crystal & case & measured & functional & remark & theoretical widest gap near the Fermi level [eV] \\
\hline
m-lanthanum vanadate & W dopant on a vanadium site, sublattice concentration 1/4 & undoped LaVO4 (monoclinic monazite, P21/c): band gap 3.5 eV (powder) & DD-r2SCANH & doubtful & 3.475 \\